Simulation summary

When Mg₃Fe₄Pd₆ZnAl₆ (P4/mmm) is calculated with r2SCAN, the maximum atomic magnetic moment μ_max is 2.22 μB, the μ_0M_s is 0.00 T, the magnitude of the spin polarization at the Fermi level is 0.00 % and the min(E_non-FM) − EFM is -40.9 meV per magnetic atom.
We ran r2SCAN on AlGe3N5 (Cc) and found that its total magnetic moment per atom is 0.00 μB/atom.
When CoInIrS₄ (P2/c) is calculated with r2SCAN+rVV10, the V/N is 20.1 Å3/atom.
We ran HSE06 on YScO3 (Ibca) and found that its calculated smallest direct band-gap energy Eg,dir is 5.64 eV.
We ran r2SCAN on Mg2CrAu (Fm-3m) and found that its maximum atomic magnetic moment μ_max is 3.98 μB, its μ_0M_s is 0.00 T, its magnitude of the spin polarization at the Fermi level is 0.00 % and its min(E_non-FM) − EFM is -53 meV per magnetic atom.
When BeB₂ (P6₃/mmc) is calculated with r2SCAN, the E_f is 0.14 eV atom⁻¹. Experimentally, BeB2 (phase not stated) has a formation enthalpy of -15.5 kcal/mol, or -0.224 eV/atom (298 K).
We ran r2SCAN on hexagonal FeSe (P6₃/mmc) and found that its calculated electronic band gap is 0.00 eV.
We ran r2SCAN+rVV10 on YRhO₃ (Pnma) and found that its bulk modulus B0 is 211 GPa.
We ran r2SCAN+U on Cu₂VO₅ (Pnnm) and found that its calculated density is 4.08 g cm⁻³.
When the Pd₂CdPb (331) surface (Fm-3m) is calculated with r2SCAN+rVV10, the specific surface energy is 1.13 J m⁻².
We ran r2SCAN on A-site-ordered perovskite BaLaCo₂O₆ (P4/mmm) and found that its E_f is -2.22 eV atom⁻¹.
We ran r2SCAN+rVV10 on Ga₂SiS₅ (P1) and found that its V/N is 21.2 Å3/atom.
We ran r2SCAN on Fe7Al4Ge6 (Im-3m) and found that its maximum atomic magnetic moment μ_max is 2.02 μB, its μ_0M_s is 0.49 T and its magnitude of the spin polarization at the Fermi level is 72 %.
When GaTi₄SbO₁₂ (Fdd2) is calculated with r2SCANh, the bandgap calculated with spin–orbit coupling (SOC) is 3.17 eV, the calculated density is 5.08 g cm⁻³ and the signed distance to the hull of all other phases (positive above) is 6 meV atom⁻¹.
When NaSrSb (Pnma) is calculated with r2SCAN+rVV10, the E_f is -1.02 eV atom⁻¹.
When MgAl₂Se₄ (P-3m1) is calculated with r2SCAN, the elastic shear modulus is 16 GPa and the Young's modulus (Y) is 41 GPa.
When (C₂H₅ON)(As₄O₆) (P-1) is calculated with r2SCAN+D4, the total magnetic moment per atom is 0.00 μB/atom.
When Sb₂O₅ (C2/c) is calculated with r2SCAN+U, the E_f is -1.52 eV atom⁻¹. Experiment gives it a formation enthalpy of -971.9 kJ/mol (298 K, Barin thermochemical tables).
When Ta2Ir5Si (P-4m2) is calculated with r2SCAN, the V/N is 15.6 Å3/atom.
We ran r2SCAN on SrPrInSnO₆ (Pc) and found that its V/N is 13.6 Å3/atom.
We ran r2SCAN on CaSeO₄ (C2/c) and found that its bulk modulus B0 is 115 GPa.
When the Th₅FePd₁₄ (11-1) surface (C2/m) is calculated with r2SCAN, the specific surface energy is 1.40 J m⁻².
When Sc₂Se₃ (R-3c) is calculated with diffusion Monte Carlo on cohesion (with LDA's fixed nodes, against r2SCAN), the diffusion Monte Carlo correction to the cohesive energy is -0.05 eV atom⁻¹.
When LaNiBi (P6₃/mmc) is calculated with r2SCAN, the V/N is 25.0 Å3/atom.
When Ba₃Ca₅Si₄ (Pm) is calculated with r2SCAN, the calculated density is 3.15 g cm⁻³ and the cohesive energy Ec is 3.46 eV atom⁻¹.
We ran r2SCAN on the BaSrVWO₆ (01-15) surface (R-3) (remark: may be polar) and found that its specific surface energy is 1.04 J m⁻².
When Ti₅Ge (C2/m) is calculated with r2SCAN, the V/N is 16.6 Å3/atom.
When FeF₃ (Fd-3m) is calculated with r2SCAN+U (remark: not an altermagnet), the transport spin polarization for the optimal current direction is 0.00 %, the largest altermagnetic splitting between spin-up and spin-down bands is 0.00 eV and the average altermagnetic spin splitting is 0.000 eV.
When AuGeSe₃ (P-1) is calculated with r2SCAN+rVV10, the calculated density is 6.35 g cm⁻³, the signed distance to the hull of all other phases (positive above) is 104 meV atom⁻¹ and the cohesive energy Ec is 3.31 eV atom⁻¹.
We ran r2SCAN on SrZnSnSe4 (Pnnm) and found that its V/N is 28.4 Å3/atom.
We ran r2SCAN+rVV10 on Mg₂Ti₂Se₅ (P1) and found that its calculated density is 4.84 g cm⁻³, its signed distance to the hull of all other phases (positive above) is 42 meV atom⁻¹, its cohesive energy Ec is 4.37 eV atom⁻¹ and its total density of states (TDOS) at EF is 0.12 per eV per atom.
When Y₂CoNi₉ (Imm2) is calculated with r2SCAN, the total magnetic moment per atom is 0.42 μB/atom.